Simulation summary

molybdenum phosphide (space group P6̄m2), -0.8% uniaxial deformation along [0001] / PBEsol / volume per atom: 14.1 A^3/atom [measured: unstrained MoP (P-6m2): volume 14.35 Å³/atom (diffraction)]